Calculated properties

Crystal  Space group  Case  Method  Remark  Result  experimental value
orthorhombic RbInSe  Cmcm, no. 63  -  DFT-LDA  -  volume 31.7 Å³/atom  -
tetragonal Hf3Si2  P4/mbm, no. 127  (001) plane strained biaxially by -0.5%  r²SCAN  -  volume 17.8 Å³/atom  -
cubic SrAu5  F-43m, no. 216  -  GGA-PBEsol  doubtful  DOS within ~0.2 eV of E_F 0.346 states/eV per atom  -
orthorhombic Ga2Al3N5  Imm2, no. 44  at p = 5 GPa  M06-SX  -  calculated minimum vertical band gap 4.934 eV  Al0.6Ga0.4N (alloy, wurtzite, P63mc): band gap = 4.72 eV (film, 295 K, optical transmission)